Computed values

ZnSiO3 (R32, No. 155) was studied in revPBE, where its calculated band gap equals 3.1 eV.
Within PBE, GeSiO4 (C2) (on the lattice of SnSiO4) is found to have a hole mass (harmonic mean over directions) of 1.570 m_e.
Within PBE0@PBE, Si3Ge3N8 (Pm, No. 6) (-1.5% (001) biaxial strain) is found to have a calculated band gap of 5.7 eV.
Within PBE, SnSi (Pmma) (Pmm2 order with 50% unlike pairs) is found to have a lattice constant a of 4.295 Å, a lattice constant b of 4.211 Å, a lattice constant c of 6.125 Å, a density of 4.401 g/cm³ and a mean distance to the nearest neighbour of 2.541 Å.
the tantalum niobium carbide TaNbC2 (R-3m, No. 166) (+2.25% axial strain in the [0001] direction) was studied in PBEsol, where its lattice constant a equals 3.124 Å, its lattice constant c equals 15.76 Å, its density equals 11.14 g/cm³, its mean distance to the nearest neighbour equals 2.225 Å, its shortest distance from Nb to its first shell of neighbours equals 2.242 Å and its longest distance from Nb to its first shell of neighbours equals 2.242 Å.
the yttrium magnesium zinc sulfide Y4MgZnS8 (F-43m, No. 216) was studied in HSE06@PBE, where its calculated smallest direct gap equals 2.195 eV.
the lithium beryllium phosphide LiBeP (P4/nmm, No. 129) was studied in PBE, where its calculated band gap equals 1.2 eV.
wurtzite SnC (+1.5% (0001) biaxial strain) was studied in PBE, where its strain normal to the (0001) plane equals -0.461 %.
Within PBEsol, the indium iron oxide InFe3O6 (R3, No. 146) is found to have a lattice constant a of 5.135 Å, a lattice constant c of 13.83 Å, a density of 5.968 g/cm³, a mean distance to the nearest neighbour of 1.950 Å, a shortest distance from Fe to its first shell of neighbours of 1.927 Å and a longest distance from Fe to its first shell of neighbours of 2.132 Å.
Experiment gives SiC (phase not stated) a formation enthalpy of -65.3 kJ/mol, or -0.338 eV/atom (298 K). 2H-SiC (P63mc) (started as wurtzite) was studied in vdW-DF-cx, where its formation energy equals -0.2 eV/atom.
Ga4Al2P5As (Pmm2, No. 25) (-0.5% axial strain in the [010] direction) was studied in PBEsol, where its volume equals 21 Å³/atom.
As measured, Al0.5Ga1.5O3 (alloy, monoclinic beta, C2/m) has a band gap of 5.15 eV (film, XPS energy loss onset). Within GW (G₀W₀@PBE), the gallium aluminum oxide Ga3AlO6 (R3, No. 146) is found to have a calculated band gap of 4.9 eV.
In the lab, MnTe (P63/mmc) shows an ordered moment of 4.62 μB (for Mn, at 2 K, by neutron diffraction, on a single crystal). Within HSE06, MnTe (P63/mmc) (at 4 GPa) is found to have a largest spin moment on one atom of 4.153 μB.
the lanthanum silver vanadium oxide LaAgV2O6 (P4/mmm, No. 123) (under an applied pressure of 4 GPa) was studied in PET-OMat-S (machine-learned potential), where its volume equals 12 Å³/atom.
the Ni-Zn-Ga compound Ni3Zn2Ga (P4/mmm, No. 123) was studied in MACE-MPA-0 (machine-learned potential), where its formation energy equals -0.3 eV/atom.
the Fe-Ni compound FeNi7 (Cmmm, No. 65) was studied in EAM (force field), where its shear modulus (Hill average) equals 78.33 GPa and its Young's modulus (Hill average) equals 203.8 GPa.